DFT results

IrCu2NiAl4 (space group Pmm2), using the IrPt2NiAl4 cell parameters by DFT-r2SCAN -> average DOS within approximately ±0.2 eV of the Fermi level 0.310 states/eV per atom
SnBrI (space group P3m1), using the PbBrI cell parameters by rev-vdW-DF2 -> polycrystalline shear modulus in the Voigt-Reuss-Hill approximation 6.61 GPa, modulus of elasticity (Hill average) 16.68 GPa, second-order elastic constant C11 27.40 GPa, second-order elastic constant C12 7.69 GPa, second-order elastic constant C13 6.97 GPa
Fe2Sb (space group P4/nmm) by vdW-DF-cx -> average DOS within approximately ±0.2 eV of the Fermi level 0.792 states/eV per atom, spin polarization P close to the Fermi level -32.42 %, maximum local spin moment 2.671 μB
beta′-CdAg by DFT (LDA) -> volume per atom 17.3 Å³ per atom; vs lab value: volume = 18.46 Å³/atom (diffraction)
Li2Zn2NP (space group R3m) by SevenNet-0 (machine-learned potential) -> second-order elastic constant C44 40.90 GPa
Pb4SnTe5 (space group C2/m), biaxially strained by +0.5% in the (100) plane by GFN1-xTB (tight binding) -> strain energy E_s 0.482 meV atom⁻¹, average of the two in-plane principal stresses (tension taken as positive) 0.495 GPa
BaSrReSnO6 (space group P3m1) by DFT-PBE (remark: without LO-TO splitting) -> maximum zone-center phonon frequency (no LO-TO splitting) 770 cm-1
SrY2CoO5 (space group Immm), alternating spin-up and spin-down (110) planes by DFT-r2SCAN -> maximum local spin moment 2.340 μB
Co4GeSi3 (space group R3), biaxially strained by +2% in the (10-10) plane by PET-OMat-S+D3(BJ) (machine-learned potential) -> strain energy E_s 10.47 meV atom⁻¹, average of the two in-plane principal stresses (tension taken as positive) 7.500 GPa
FePtNi6 (space group Pmm2), biaxially strained by -1% in the (010) plane by EAM (force field) -> strain energy E_s 1.967 meV atom⁻¹, average of the two in-plane principal stresses (tension taken as positive) -2.776 GPa
Sc2AlN3 (space group Immm), biaxially strained by +0.5% in the (001) plane by DFT-r2SCAN -> volume per atom 10.5 Å³ per atom
V3MoCu2O8 (space group C2/m) by DFT-r2SCAN -> magnetization M 0.00 μ_B/atom